First-principles data

When In2Se3 (beta' (monoclinic, layered), C2/m) is measured, the bulk modulus is 41.7 GPa (powder, synchrotron XRD in diamond anvil cell). At the r2SCAN+rVV10 level, indium(III) selenide (space group Cc) shows a bulk modulus K of 33 GPa.

At the r2SCAN+rVV10 level, ThGd2CaAs4 (space group R-3m) shows a bulk modulus K of 71 GPa.

In the lab, MgSiN2 (Pna21) shows a bulk modulus of 184 GPa (powder). According to r2SCAN+rVV10, chalcopyrite magnesium silicon nitride has a bulk modulus K of 190 GPa.

According to r²SCAN, FeRe2Mo4Ta3 (space group P4/mmm) has a bulk modulus K of 259 GPa.

According to r²SCAN, Co8K5S10 (space group P1) has a bulk modulus K of 35 GPa.

According to r²SCAN, Na5Ca4(AsO4)4F (space group I-4) has a bulk modulus K of 72 GPa.

According to r2SCAN+rVV10, Cs2CdSnTe4 (space group Fddd) has a bulk modulus K of 13 GPa.

According to r²SCAN, Sn3RhCo3Ge3Te6 (space group R-3) has a bulk modulus K of 83 GPa.

At the r2SCAN+rVV10 level, AuZnCuI4 (space group I-4) shows a bulk modulus K of 25 GPa.

According to r2SCAN+rVV10, SnGe2Se3 (space group P3m1) has a bulk modulus K of 38 GPa.

In the lab, MgS (Fm-3m) shows a bulk modulus of 78.9 GPa. At the r²SCAN level, magnesium sulfide (space group P6_3/mmc) shows a bulk modulus K of 65 GPa.

At the PBEsol level, Sc4TlKTe8 (space group C2/m) shows a bulk modulus K of 25 GPa.

According to r²SCAN, lanthanum silver oxysulfide (space group P4/nmm) has a bulk modulus K of 80 GPa.

According to PBEsol, Mg12Se2S21 (space group P3) has a bulk modulus K of 62 GPa.

According to r2SCAN+rVV10, Cd4SeS3 (space group P-43m) has a bulk modulus K of 61 GPa.

At the r²SCAN level, ScSbO4 (space group P2_12_12) shows a bulk modulus K of 188 GPa.

According to r²SCAN, Mn3SbTe2 (space group Cm) has a bulk modulus K of 40 GPa.

According to r2SCAN+rVV10, Cs8In27Sb19 (space group R3) has a bulk modulus K of 36 GPa.

At the r²SCAN level, Ti2HfGeN (space group Cmcm) shows a bulk modulus K of 177 GPa.

According to r2SCAN+rVV10, RhNa9Si6O18 (space group R3c) has a bulk modulus K of 101 GPa.

At the r²SCAN level, Pd6Ti3CaSr2Sb6 (space group P3m1) shows a bulk modulus K of 76 GPa.

At the r²SCAN level, CoSc6AlO12 (space group R-3) shows a bulk modulus K of 195 GPa.

At the r²SCAN level, Al2CoHf (space group Cmcm) shows a bulk modulus K of 148 GPa.

In the lab, TiYO3 (orthorhombic perovskite (GdFeO3 type), Pnma) shows a bulk modulus of 163 GPa (295 K, synchrotron powder XRD in diamond-anvil cell). According to r2SCAN+U, TiYO3 (space group P-1) has a bulk modulus K of 164 GPa.